Simulation summary

[vdW-DF-cx] ScAg2 (I4/mmm), (110) surface, 12.6 Å film: calculated E_g = 0.00 eV
[PBEsol+D3] (001)-oriented theta-alumina surface, 22.0 Å thin film: calculated E_g = 2.75 eV [experimental value: bulk Al2O3 (θ, C2/m): band gap 7.4 eV]
[revTPSS] SnSiO4 (Cmmm): calculated E_g = 2.28 eV
[HSE06@PBE] Cd₂MgTe₃ (I-4m2): calculated E_g = 1.87 eV
[SCAN] SnPS3 (R-3): calculated E_g = 1.71 eV
[rev-vdW-DF2] Ga₂TeSe (P-3m1): calculated E_g = 0.19 eV [experimental value: GaTe0.5Se0.5 (alloy, monoclinic, C2/m): band gap 1.8 eV (nanostructure, photoluminescence)]
[HSEsol] lithium niobate (C2/c): calculated E_g = 5.13 eV [experimental value: LiNbO3 (R3c): optical gap 3.8 eV (single crystal, onset of fundamental absorption, approximate)]
[HSE] SrCaTi2O6 (I-42m), (100) surface, 10.8 Å film: calculated E_g = 4.16 eV
[HSE06@PBE] Ga₃P₂Sb (Imm2): calculated E_g = 1.32 eV [experimental value: Ga3P2Sb (alloy, F-43m): band gap 1.65 eV (film)]
[PW91] VFe2Co (P4/mmm) (remark: doubtful): calculated E_g = 0.00 eV
[HSE06@PBE] (0001)-oriented AlGaO₃ surface (R-3), 13.4 Å thin film: calculated E_g = 5.27 eV [experimental value: AlGaO3 (alloy, R-3c): band gap 6.45 eV (film, XPS energy-loss onset)]
[HSE06@PBE] (11-20)-oriented aluminum nitride surface, 7.8 Å thin film: calculated E_g = 3.95 eV [experimental value: bulk AlN (adamantine, P63mc): band gap 6.2 eV (300 K)]